DFT results

MgPbSeTe (R3m), (11-20) surface, 6.4 Å film by LDA (remark: doubtful: it includes the strain energy of another functional's geometry) => surface energy 0.6 J/m2
HfTiSi4 (Amm2) by PET-OMAD-S (machine-learned potential) => bulk modulus 133 GPa
YAl3N4 (Cmmm) by PBE => volume per atom 10 Å3/atom
monoclinic Hf2TiS6 (C2/m) by r²SCAN+D3(BJ) (remark: doubtful) => electron effective mass m* 0.77 m0
Li2MnNiO4 (I-4m2), neutral Ni-on-Mn antisite, 32-atom cell by PBEsol => N(E) within ~0.4 eV of EF 0.292 states/eV per atom, spin polarization P close to the Fermi level 8.59 %, highest spin moment of any atom 3.247 μB
(110) cubic barium yttrium tantalate surface, 6.0 Å film by PBE0@PBE => theoretical smallest valence-to-conduction band gap at the same k-point 4.345 eV [experimental value: bulk Ba2YTaO6 (Fm-3m): band gap 4.6 eV (powder, diffuse reflectance)]
monoclinic Hf2ZrS6 (C2/m), sheet, 2 layers by optB88-vdW => electron affinity (EA) 5.6 eV
ZrMo2 Laves phase by SCAN => N(E) within ~0.4 eV of EF 0.593 states/eV per atom
cubic Ru (ruthenium metal) (Fm-3m), neutral point defect V_Ru, 27-atom cell by PBEsol => N(E) within ~0.4 eV of EF 1.056 states/eV per atom
monoclinic Cu2AlInSn2O8 (C2/m) by LDA => volume per atom 12 Å3/atom
monoclinic Ti6CN5 (P2/m) by PET-MAD-S 1.6 (machine-learned potential) => bulk modulus 249 GPa
(001) orthorhombic barium chloride surface, 18.7 Å film by HSE06@PBE => theoretical smallest valence-to-conduction band gap at the same k-point 6.403 eV
cubic Ba2LaPO6 (Fm-3m) by MACE-MPA-0 (machine-learned potential) => enthalpy of formation -2.8 eV/atom
α-Si3N4 (P31c), neutral N vacancy (site 3 of 4), 28-atom cell by PBE (remark: doubtful) => total spin moment ms of the cell 0.499 μB, highest spin moment of any atom 0.091 μB
(010) orthorhombic CoNiGe2 surface (Pmn21), 10.7 Å film by r2SCAN => N(E) within ~0.2 eV of EF 0.718 states/eV per atom
orthorhombic AlGa3Sb3As (Amm2) by PET-MAD-S 1.6 (machine-learned potential) => volume per atom 28 Å3/atom